Y2BiSb (R-3m) by r2SCAN meta-GGA => plasma energy (a) 2.1 eV, plasma energy (c) 2.1 eV
Mg2Ni3Al (R-3m) by r2SCAN meta-GGA => plasma energy 4.0 eV, root mean square Fermi speed 0.49 ×10⁶ m/s, coupling weighted logarithmic mean phonon energy 22 meV, coupling weighted root mean square phonon energy 25 meV, lambda times mean square phonon energy 82 meV², phonon energy below which half of lambda lies 22 meV
CaCoSi (P4/nmm) by r2SCAN meta-GGA => plasma energy 3.8 eV, root mean square Fermi speed 0.49 ×10⁶ m/s, states of both spins at Fermi level 0.44 per eV per atom, electron phonon coupling lambda 0.27, transport electron phonon coupling 0.28, phonon energy below which half of the transport coupling lies 20 meV
Hf2V3Ni (R-3m) by PBEsol + spin-orbit coupling => plasma energy (a) 3.4 eV, plasma energy (c) 2.4 eV
EuAg5 (P6/mmm) by GGA-PBEsol => plasma energy (carriers by spin, majority) 3.4 eV, states at Fermi level (carriers by spin, majority) 0.35 per eV per atom, electron phonon coupling lambda (carriers by spin, majority) 0.22, transport electron phonon coupling (carriers by spin, majority) 0.25, plasma energy (carriers by spin, minority) 4.2 eV, states at Fermi level (carriers by spin, minority) 0.16 per eV per atom
ScRhIrSi2 (I-4m2) by r2SCAN meta-GGA => plasma energy 4.5 eV, root mean square Fermi speed 0.53 ×10⁶ m/s, states of both spins at Fermi level 0.43 per eV per atom, electron phonon coupling lambda 0.35, transport electron phonon coupling 0.38, phonon energy below which half of the transport coupling lies 18 meV
ScNi2In (Fm-3m) by r2SCAN meta-GGA => plasma energy 5.4 eV, root mean square Fermi speed 0.53 ×10⁶ m/s, states of both spins at Fermi level 0.58 per eV per atom, electron phonon coupling lambda 0.33, transport electron phonon coupling 0.37, phonon energy below which half of the transport coupling lies 13 meV
Ca2Rh2Al (Immm) by r2SCAN meta-GGA => plasma energy (a) 6.0 eV, plasma energy (b) 4.8 eV, plasma energy (c) 3.5 eV
Ta6RhIr (Pm-3) by PBEsol + spin-orbit coupling => plasma energy 3.5 eV, root mean square Fermi speed 0.44 ×10⁶ m/s, states of both spins at Fermi level 0.41 per eV per atom, electron phonon coupling lambda 0.28, transport electron phonon coupling 0.29, phonon energy below which half of the transport coupling lies 15 meV
Sr3Pd7B2 (R-3m) by r2SCAN meta-GGA => plasma energy (a) 2.2 eV, plasma energy (c) 3.6 eV
CaCuIn2 (Cmcm) by r2SCAN meta-GGA => plasma energy (a) 5.0 eV, plasma energy (b) 4.3 eV, plasma energy (c) 4.2 eV
Cu6Sn5 (C2/c) by GGA-PBEsol => plasma energy 5.9 eV, root mean square Fermi speed 0.84 ×10⁶ m/s, coupling weighted logarithmic mean phonon energy 11 meV, coupling weighted root mean square phonon energy 14 meV, lambda times mean square phonon energy 59 meV², phonon energy below which half of lambda lies 12 meV
BaMg2Au2 (I4/mmm) by r2SCAN meta-GGA => plasma energy 4.7 eV, root mean square Fermi speed 0.72 ×10⁶ m/s, states of both spins at Fermi level 0.41 per eV per atom, electron phonon coupling lambda 0.28, transport electron phonon coupling 0.28, phonon energy below which half of the transport coupling lies 8.1 meV
Y2Zn17 (R-3m) by r2SCAN meta-GGA => plasma energy 4.5 eV, root mean square Fermi speed 0.76 ×10⁶ m/s, coupling weighted logarithmic mean phonon energy 14 meV, coupling weighted root mean square phonon energy 16 meV, lambda times mean square phonon energy 76 meV², phonon energy below which half of lambda lies 15 meV
Ni3In2S2 (R-3m) by r2SCAN meta-GGA => plasma energy (a) 3.6 eV, plasma energy (c) 2.4 eV
Fe3Al (Immm) by GGA-PBEsol => plasma energy (carriers by spin, majority) 3.3 eV, states at Fermi level (carriers by spin, majority) 0.41 per eV per atom, electron phonon coupling lambda (carriers by spin, majority) 0.29, transport electron phonon coupling (carriers by spin, majority) 0.29, plasma energy (carriers by spin, minority) 2.4 eV, states at Fermi level (carriers by spin, minority) 0.65 per eV per atom
PdAg7 (Fm-3m) by r2SCAN meta-GGA => plasma energy 6.6 eV, root mean square Fermi speed 1.21 ×10⁶ m/s, states of both spins at Fermi level 0.20 per eV per atom, electron phonon coupling lambda 0.09, transport electron phonon coupling 0.08, phonon energy below which half of the transport coupling lies 14 meV
TbNiAl2 (Cmcm) by r2SCAN meta-GGA => plasma energy 3.9 eV, root mean square Fermi speed 0.51 ×10⁶ m/s, states of both spins at Fermi level 0.40 per eV per atom, electron phonon coupling lambda 0.27, transport electron phonon coupling 0.30, phonon energy below which half of the transport coupling lies 18 meV
Heusler Ni2ZrGa (Fm-3m) by r2SCAN meta-GGA => plasma energy 4.2 eV, root mean square Fermi speed 0.35 ×10⁶ m/s, states of both spins at Fermi level 0.79 per eV per atom, electron phonon coupling lambda 1.78, transport electron phonon coupling 1.89, phonon energy below which half of the transport coupling lies 5.3 meV; vs measured: electron–phonon coupling constant = 0.551 (polycrystal, by McMillan's formula, inverted McMillan formula from Tc and the Debye temperature)
Pd3B (Pnma) by r2SCAN meta-GGA => plasma energy 4.5 eV, root mean square Fermi speed 0.53 ×10⁶ m/s, coupling weighted logarithmic mean phonon energy 17 meV, coupling weighted root mean square phonon energy 27 meV, lambda times mean square phonon energy 200 meV², phonon energy below which half of lambda lies 15 meV
B2 AuZn by r2SCAN meta-GGA => plasma energy 9.7 eV, root mean square Fermi speed 1.57 ×10⁶ m/s, coupling weighted logarithmic mean phonon energy 4.6 meV, coupling weighted root mean square phonon energy 8.4 meV, lambda times mean square phonon energy 52 meV², phonon energy below which half of lambda lies 4.8 meV
cubic Laves phase ZrW2 by PBEsol + spin-orbit coupling => plasma energy 4.6 eV, root mean square Fermi speed 0.56 ×10⁶ m/s, coupling weighted logarithmic mean phonon energy 18 meV, coupling weighted root mean square phonon energy 19 meV, lambda times mean square phonon energy 80 meV², phonon energy below which half of lambda lies 18 meV
KCu4S3 (P4/mmm) by r2SCAN meta-GGA => plasma energy 2.2 eV, root mean square Fermi speed 0.28 ×10⁶ m/s, coupling weighted logarithmic mean phonon energy 11 meV, coupling weighted root mean square phonon energy 16 meV, lambda times mean square phonon energy 72 meV², phonon energy below which half of lambda lies 10 meV
Ba2Bi3 (Immm) by PBEsol + spin-orbit coupling => plasma energy 3.3 eV, root mean square Fermi speed 0.59 ×10⁶ m/s, states of both spins at Fermi level 0.44 per eV per atom, electron phonon coupling lambda 0.66, transport electron phonon coupling 0.74, phonon energy below which half of the transport coupling lies 6.7 meV